compound	symmetry	system	theory	remark	result	expt.
hafnium(IV) sulfide (HfS2)	-	Sb at the S position in a sheet, 12.5% Sb substitution	LAK	doubtful: the moment doesn't fit the electron count, so bands are partly filled on this k-mesh	theoretical maximum gap around the Fermi energy 0.611 eV; theoretical gap between the highest occupied and lowest unoccupied levels 0.000 eV	-
D023 ZrAl3	I4/mmm	(100) surface, 10.0 Å film	PET-OMAD-S (machine-learned potential)	-	surface energy σ 1.7 J m-2	-
BaPb2Ti3O9	#156	-	MACE-MPA-0 (machine-learned potential)	-	heat of formation -2.7 eV per atom	-
MgTiO3	-	neutral O vacancy in a sheet, 30-atom cell	HSE	-	theoretical maximum gap around the Fermi energy 4.379 eV; theoretical gap between the highest occupied and lowest unoccupied levels 0.209 eV	-
Li2PdAl	#216	(110) surface plane, 4.3 Å thin film	GGA-PBE	-	mean distance to the closest neighbouring atom 2.546 Å; slab thickness d between the centres of the outermost atoms 2.993 Å; minimum atomic pair distance r_min 2.461 Å	-
NbMo	-	(100) film, thickness ≈ 8 Å, Ta substituted for the outermost Mo	RPBE	-	workfunction 3.6 eV	-
Pb6S5Se	#10	(110) surface plane, 7.4 Å thin film	GGA-PBE	-	valence band maximum below the vacuum level 5.1 eV	-
GeSiN2O	P21	(100) surface, 9.6 Å film	r²SCAN	-	theoretical smallest valence-to-conduction band gap at the same k-point 3.592 eV	-
lead monotelluride (PbTe)	#225	Bi at the Te position, sublattice concentration 1/16	PET-MAD-S 1.6 (machine-learned potential)	-	energy of substitution 1.3 eV	-
Mg2Hg2SeS3	#42	-	GW (G0W0 from PBE)	-	theoretical Eg 1.7 eV	-
LaHg2	#191	neutral Hg vacancy defect, 36-atom simulation cell, Hg-rich chemical potentials	GGA-PBEsol	-	E_f 1.4 eV	-
GaNO4	#82	(100) surface plane, 6.8 Å thin film	HSE06@PBE	-	conduction band minimum below the vacuum level 4.0 eV	-
RuCuAl4	#97	-	SevenNet-0 (machine-learned potential)	-	average volume per atom 15 A^3/atom	-
HfSn2GeO8	Cmm2	Bi substituting for Sn (site 1 of 2), 1 in 4	HSE	doubtful	total magnetic moment per cell 0.000 Bohr magnetons; maximum site-projected spin moment 0.000 Bohr magnetons	-
trimagnesium diphosphide (Mg3P2)	#164	(11-20) surface plane, 6.2 Å thin film	LAK	-	valence band maximum below the vacuum level 4.9 eV	-
K2Pb3P	#166	-	PET-OMat-S (machine-learned potential)	doubtful: it relaxed to a cell whose proportions differ from the given one's by over 8%	average volume per atom 33 A^3/atom	-
β-gallium sesquioxide	-	(100) surface plane, 11.9 Å thin film	GGA-PBE	-	conduction band minimum below the vacuum level 4.7 eV	electron affinity = 4 eV (single crystal, (100) face, photoemission spectroscopy)
TiGa3	#221	(111) surface plane, 6.8 Å thin film	LDA	-	DOS within ~0.2 eV of EF 0.572 states/eV per atom	-
actinium dihydride (AcH2)	#225	(111) surface plane, 13.5 Å thin film	LDA	doubtful: it includes the strain energy of another functional's geometry	surface energy σ 0.7 J m-2	-
copper zinc tin sulphide (Cu2ZnSnS4)	#121	neutral Zn antisite on the Sn site, 32-atom cell, chemical potentials of the pure elements	MACE-MPA-0+D3(BJ) (machine-learned potential)	-	E_f 0.0 eV	-
Mg4Se3S	#221	Cl at the S position, sublattice concentration 1/4	GGA-PBE	doubtful	energy of substitution 0.7 eV	-
rock-salt scandium(III) nitride	-	(001) surface plane, 13.5 Å thin film	GGA-PBE	doubtful: the gap is so narrow that the bands may be crossed or inverted	theoretical smallest valence-to-conduction band gap at the same k-point 0.021 eV	bulk ScN (rock-salt, Fm-3m): smallest direct gap = 2.1 eV
Na2ZnSe2	#72	N at the Se position, 12.5% N substitution	GGA-PBE	-	total magnetic moment per cell 1 Bohr magnetons	-
HgZnTe2	#156	(11-20) surface plane, 6.7 Å thin film	RPBE+D3(BJ)	-	conduction band minimum below the vacuum level 3.4 eV	-
L10 NiFe	-	-	GGA-PBE	-	magnetic moment 1.6 μB/atom	Fe0.5Ni0.5 (alloy, Fm-3m): saturation moment per atom = 1.56 μB (single crystal, 300 K, disordered, volume magnetization)
aluminium arsenide (AlAs)	-	-	GW (G0W0 from PBE)	-	theoretical Eg 1.9 eV	band gap = 2.1 eV (zinc blende, photoresponse of surface barrier contact)
WN	P63mc	-	GGA-PBE	-	average volume per atom 12 A^3/atom	WN (P-6m2): volume = 10.23 Å³/atom (diffraction)
BeNi3Al2	#65	neutral Al antisite on the Ni site (12-fold site), 24-atom supercell	GGA-PBE	-	average outward relaxation of the first-neighbor shell around the defect 0.053 Å; maximum host-atom displacement 0.241 Å	-
CdZn2O3	#36	-	LDA	-	heat of formation -1.4 eV per atom	-
TiSe	Pnma	(100) surface, 9.6 Å film	PET-OMAD-S (machine-learned potential)	-	surface energy σ 1.5 J m-2	-
In2Al3PAs4	#44	(010) surface plane, 4.1 Å thin film	GGA-PBEsol	-	conduction band minimum below the vacuum level 3.7 eV	-
TiSnSe4	#164	neutral native Ti interstitial, 24-atom supercell	PBE+D3(BJ)	-	DOS within ~0.4 eV of EF 0.431 states/eV per atom	-